Simulation summary

formula, symmetry, system, method, remark, result, lab value
Mo3S3I, R-3, "Br substituting for I, 1 in 4", GGA-PBEsol, -, density of states within about 0.4 eV of the Fermi level 0.472 states/eV per atom, -
Ru9Sb8Zn7, Fm-3m, -, rev-vdW-DF2, -, density of states within about 0.4 eV of the Fermi level 0.654 states/eV per atom, -
CaMg3, P6_3/mmc, "(10-11) slab, 11.8 Å thick film", HSE06 hybrid DFT, doubtful: it includes the strain energy of another functional's geometry, surface energy 0.67 J/m2, -
Sc2SiZn3, Fmmm, "neutral Zn vacancy (VZn) (site 2 of 2), 36-atom supercell", r2SCAN meta-GGA, -, mean outward shift of the defect site's first shell of neighbours -0.076 Å; largest shift of a host atom 0.265 Å, -
CoGa4IrSc2, Amm2, "(010) slab, 10.2 Å thick film", GGA-PBEsol, -, density of states within about 0.2 eV of the Fermi level 0.776 states/eV per atom, -
CoMoNi2Si5, I-4m2, "(100) slab, 5.6 Å thick film", vdW-DF2, -, work function 4.92 eV, -
Br4HgPb2, C2/m, "(110) slab, 4.2 Å thick film", GGA-PBEsol, -, calculated band gap 2.28 eV, -
MgSb2Sr2, Cmc2_1, "(100) slab, 7.1 Å thick film", HISS, -, calculated band gap 0.89 eV, -
ClRe3S11Ta3, P-1, far configuration, HSE12s, -, density of states within about 0.4 eV of the Fermi level 0.158 states/eV per atom, -
Ir4Ti4Zr5, I4/m, "(101) slab, 7.9 Å thick film", r2SCAN meta-GGA, -, work function 3.65 eV, -
Ge4Mo2Si2W, Fmm2, -, GGA-PBEsol, without LO-TO splitting, highest zone-center phonon 378 cm-1, -
GeNSc3, P4/mbm, "(100) slab, 9.1 Å thick film", PET-MAD-S 1.6 (machine-learned potential), -, surface energy 1.46 J/m2, -
ordered FeGe0.5Si0.5, P4/mmm, -, PET-OMat-S (machine-learned potential), -, formation energy -0.21 eV/atom, -
Au3Ca2Y, Cmmm, "(010) slab, 15.2 Å thick film", r2SCAN meta-GGA, -, density of states within about 0.2 eV of the Fermi level 0.644 states/eV per atom, -
Na2O2Sr, P-3m1, "(11-20) slab, 11.2 Å thick film", r2SCAN+D3(BJ)-ATM, -, surface energy 1.08 J/m2, -
magnesium orthogermanate, Imma, "Bi incorporated on the Ge sublattice (BiGe), 12.5% Bi substitution", GGA-PBEsol, -, calculated widest gap near the Fermi level 1.404 eV; calculated gap between filled and empty levels 0.000 eV, "Mg2GeO4 (spinel, Fd-3m): optical gap 5.1 eV (film, spectroscopic ellipsometry)"
ScZr2Ni2, P4/mbm, -, MACE-MPA-0 (machine-learned potential), -, lowest optical phonon at the zone centre (negative if imaginary) 29.85 cm⁻¹, -
W3MoS8, Pm, "sheet, 2 layers", HSEsol, -, calculated smallest direct gap 2.195 eV, "Mo0.25W0.75S2 (alloy, P63/mmc): optical gap 1.9 eV (1 layer, reflectance contrast at room temperature)"
CoHfSi, P4/nmm, "Ni incorporated on the Co sublattice (NiCo), substituted fraction x = 1/8", r2SCAN meta-GGA, -, density of states within about 0.4 eV of the Fermi level 0.579 states/eV per atom, -
ordered Hf0.5Ti2.5VN2, Pm, "Mo incorporated on the vanadium sublattice (Mo_V) (site 1 of 2), 16.7% Mo substitution", r2SCAN+D3(BJ)-ATM+SOC, -, density of states within about 0.4 eV of the Fermi level 0.519 states/eV per atom, -
Ba2Ag4Zn3Ga, P-4m2, "neutral Ag vacancy (site 2 of 3), 30-atom cell, from the pure elements", vdW-DF2, doubtful: it includes the strain energy of another functional's geometry, formation energy 0.06 eV, -
RhNiP, P4/nmm, "(100) surface, 8.7 Å film", r2SCAN meta-GGA, -, work function 5.01 eV, -
AlB2-type vanadium diboride, P6/mmm, "(10-11) slab, 3.9 Å thick film", HSE06 hybrid DFT, -, calculated band gap 0.00 eV, "bulk VB2 (P6/mmm): band gap 0 eV (a metal, no gap)"
Cd3S2Te, P3m1, "(11-20) slab, 6.4 Å thick film", GGA-PBEsol, -, electron affinity 4.03 eV, -